- NaGaS2 (space group I-42d, No. 122): PBEsol cell length a 6.354 Å, c 9.024 Å, density ρ 2.859 g/cc, avg. NN distance rNN 2.413 Å, mean bond length at the Na site for 4-fold coordination 2.767 Å
- chalcopyrite AgGaSe2, (110)-oriented surface, 8.4-Å-thick slab: PBE theoretical minimum direct band gap 1.473 eV [lab value: bulk AgGaSe2 (I-42d): band gap 1.83 eV (polycrystal, 10 K, photoluminescence)]
- CaAgAs (space group P-62m, No. 189): PBEsol cell volume per atom 20.6 Å^3/atom [lab value: volume 21.32 Å³/atom (diffraction)]
- MgZnO2 (space group P4/mmm, No. 123), (110)-oriented surface, 4.3-Å-thick slab: vdW-DF-C09 electron affinity χ 3.19 eV
- MoAl5 (space group P6322, No. 182): PBEsol cell length a 4.879 Å, c 8.827 Å, density ρ 4.213 g/cc, avg. NN distance rNN 2.738 Å, min. internuclear distance 2.734 Å [lab value: a = 4.912, c = 8.86 Å (diffraction); MoAl5 (phase not stated): density 3.981 g/cm³ (X-ray)]
- Pt (space group Fm-3m), (001) surface, 9.9 Å film: rVV10 E_vac − EF 5.92 eV [lab value: Pt (Fm-3m): work function 5.7 eV (approximate mid-value of reported values)]
- ZrMoN2 (space group P-6m2): PET-MAD-S 1.6 (machine-learned potential) softest optical mode frequency at q = 0 (negative if unstable) 147.7 cm-1
- PtSeTe (space group P3m1), (11-20) surface, 7.8 Å film: PW91 E_vac − EF 5.03 eV
- Sb4Se3Te3 (space group Cm), sheet, 2 layers: r2SCAN (remark: doubtful) ionization energy 5.15 eV
- CdIn4As4S (space group R3m, No. 160), (11-20)-oriented surface, 4.3-Å-thick slab: HSE06 theoretical energy gap 2.16 eV
- GeSiN2O (space group P21), B substituting for Si, 16.7% B: PBE total spin magnetic moment of the cell 1 μB, maximum site-projected spin moment 0.253 μB
- Fe2CoNi (space group Cmcm, No. 63), (001)-oriented surface, 8.1-Å-thick slab: r2SCAN N(E) within ~0.2 eV of EF 0.452 states/eV per atom, spin polarisation of the electronic states near the Fermi level -55.77 %, maximum site-projected spin moment 3.115 μB
- Bi2Sb2As3Br3 (space group Cm, No. 8), 2D sheet, 2-layer: PBE+D3(BJ) N(E) within ~0.2 eV of EF 0.243 states/eV per atom
- FeNiB2 (space group Amm2): PBEsol N(E) within ~0.4 eV of EF 0.457 states/eV per atom, spin polarisation of the electronic states near the Fermi level -4.65 %, maximum site-projected spin moment 0.946 μB
- In3AlAsSb3 (space group R3m, No. 160), neutral As-on-Al antisite defect, 32-atom supercell, elemental reference states: PET-MAD-S 1.6 (machine-learned potential) formation energy 0.52 eV
- YRe2GeC (space group Cmcm, No. 63): PET-OMat-S (machine-learned potential) Debye temperature from elastic constants 315.2 K
- delta-WN (space group P-6m2), (11-20) surface, 10.0 Å film: r2SCAN N(E) within ~0.2 eV of EF 0.395 states/eV per atom
- La2NCl3 (space group Ibam, No. 72), neutral N interstitial, 24-atom supercell, elemental reference states: MACE-MPA-0 (machine-learned potential) formation energy 0.74 eV
- Fe2Ni (space group P-3m1, No. 164), (0001)-oriented surface, 7.2-Å-thick slab: PBEsol N(E) within ~0.2 eV of EF 1.192 states/eV per atom, spin polarisation of the electronic states near the Fermi level -81.48 %, maximum site-projected spin moment 2.947 μB
- MgO, thin (001)-oriented layer, approx. thickness 8 Å, Ni instead of the outermost Mg: r²SCAN+rVV10 maximum site-projected spin moment 1.685 μB
- CoCu5 (space group P2/m, No. 10): MEAM (force field) cell volume per atom 11.8 Å^3/atom
- NaCdGa2 (space group Fm-3m, No. 225): MACE-MPA-0 (machine-learned potential) cell volume per atom 21.7 Å^3/atom
- Ag9Ga2Sn (space group P-3, No. 147), neutral Sn interstitial, 36-atom supercell, elemental reference states: PBEsol (remark: doubtful: the cell, or its vacuum, may be too small for this result) formation energy 1.68 eV
- Fe (space group Fm-3m): revPBE (remark: doubtful) N(E) within ~0.4 eV of EF 1.654 states/eV per atom
- rock-salt LuN, (001)-oriented surface, 11.8-Å-thick slab: PBE avg. NN distance rNN 2.301 Å, slab thickness d between the centres of the outermost atoms 9.336 Å, min. internuclear distance 2.281 Å
- CuO (space group P42/mmc, No. 131), (101)-oriented surface, 5.1-Å-thick slab: PBE+D3 N(E) within ~0.2 eV of EF 0.690 states/eV per atom
- BaCu3Ga4 (space group P4/mmm), neutral Cu vacancy (5-fold site), 32-atom cell: PBEsol N(E) within ~0.4 eV of EF 0.428 states/eV per atom
- Mg2CdZnTe4 (space group P3m1), V substituting for Zn, 1 in 4: PBE theoretical energy gap between occupied and unoccupied states 0.000 eV
- Ga2AlInO6 (space group R3, No. 146), neutral interstitial H atom, 40-atom supercell, elemental reference states: PBEsol formation energy 1.95 eV
- zinc-blende GaAs (space group F-43m), (110) surface, 6.1 Å film: HSE06@PBE electron affinity χ 4.47 eV [lab value: electron affinity 4.07 eV (single crystal, (110) face, photoelectric threshold minus gap)]
- PbCdS2 (space group R-3m, No. 166), (10-10)-oriented surface, 3.5-Å-thick slab: PBEsol avg. NN distance rNN 2.508 Å, slab thickness d between the centres of the outermost atoms 5.310 Å, min. internuclear distance 2.347 Å
- MoFeAl (space group I4mm, No. 107), (100)-oriented surface, 7.1-Å-thick slab: EAM (force field) surface energy γ 1.76 J/m²